PbGeSi10 (Cm) by MACE-MPA-0 (machine-learned potential) => energy of formation 0.12 eV/atom
Ti5NbN6 (P-3m1) by SevenNet-0 (machine-learned potential) => energy of formation -1.66 eV/atom
ordered HgS0.5Se0.5 (P3m1) by PBEsol (remark: doubtful: it includes the strain energy of another functional's geometry) => energy of formation -0.21 eV/atom
WMo2N3 (Cm) by PET-MAD-S 1.6 (machine-learned potential) => energy of formation -0.45 eV/atom
Ir3Pt (Imm2) by PBEsol => energy of formation 0.15 eV/atom
PbOsPAs (P3m1) by WC => energy of formation 0.24 eV/atom
Pb4C3Ge (P3m1) by LDA (remark: doubtful: it includes the strain energy of another functional's geometry) => energy of formation 1.30 eV/atom
KCdI2Br (P4/mmm) by AM05 => energy of formation -1.00 eV/atom
V6FePt (Pm-3) by PBE => energy of formation -0.31 eV/atom
B2 LiCl by rev-vdW-DF2 => energy of formation -1.72 eV/atom; vs measured: LiCl (Fm-3m): formation enthalpy -408.5 kJ/mol (compiled standard enthalpy)
Ge2In2O5 (P-3m1) by r²SCAN (remark: doubtful: it includes the strain energy of another functional's geometry) => energy of formation -1.11 eV/atom
MnRu2Co (P3m1) by PET-OMat-S (machine-learned potential) => energy of formation 0.09 eV/atom
HfZrTiTe6 (R3) by rSCAN (remark: doubtful: it includes the strain energy of another functional's geometry) => energy of formation -0.91 eV/atom
Pb2BiTaO6 (Pmm2) by LAK (remark: doubtful: it includes the strain energy of another functional's geometry) => energy of formation -2.01 eV/atom
CuZnVO4 (P4122) by PBE+U => energy of formation -1.78 eV/atom
SrCa6Ge (P4/mmm) by SevenNet-0 (machine-learned potential) => energy of formation -0.12 eV/atom
ordered InSe0.875S0.125 (P3m1) by PET-MAD-S 1.6+D3(BJ) (machine-learned potential) => energy of formation -0.68 eV/atom
SrAl2TiO6 (I-42m) by PBE (remark: doubtful: it includes the strain energy of another functional's geometry) => energy of formation -2.78 eV/atom
Hf4Nb (P-3m1) by SCAN (remark: doubtful: it includes the strain energy of another functional's geometry) => energy of formation 0.11 eV/atom
MnFeTe2 (P-3m1) by RPBE (remark: doubtful) => energy of formation 0.03 eV/atom
Zn2SSe (R3m) by LDA (remark: doubtful: it includes the strain energy of another functional's geometry) => energy of formation -0.77 eV/atom
AuAg9InSn (Pm) by MACE-MPA-0 (machine-learned potential) => energy of formation -0.04 eV/atom
AlSb (P63/mmc) by PET-OMAD-S (machine-learned potential) => energy of formation 0.02 eV/atom; vs measured: AlSb (F-43m): formation enthalpy -50.2 kJ/mol
Fe2GeO4 (Fd-3m) by r²SCAN => energy of formation -1.59 eV/atom
CuPtMn2 (F-43m) by PBEsol (remark: not the ground state) => energy of formation 0.08 eV/atom
Rb2TeCl3Br3 (R3m) by PBE => energy of formation -1.37 eV/atom
MnCdTe2 (P-3m1) by r²SCAN (remark: doubtful: it includes the strain energy of another functional's geometry) => energy of formation -0.44 eV/atom
α-CsPbI3 (Pm-3m) by MACE-MPA-0 (machine-learned potential) => energy of formation -1.16 eV/atom; vs measured: CsPbI3 (Pnma): formation enthalpy -538.9 kJ/mol (solution calorimetry in DMSO)
Mg2AuAg (Fm-3m) by PBE => energy of formation -0.40 eV/atom
GeSb (Pm-3m) by PET-OMAD-S (machine-learned potential) => energy of formation 0.27 eV/atom
cubic perovskite PbSnO3 by vdW-DF-C09 => energy of formation -1.48 eV/atom
Cu2Au2O5 (P-3m1) by SevenNet-0 (machine-learned potential) (remark: doubtful: it includes the strain energy of another functional's geometry) => energy of formation 0.01 eV/atom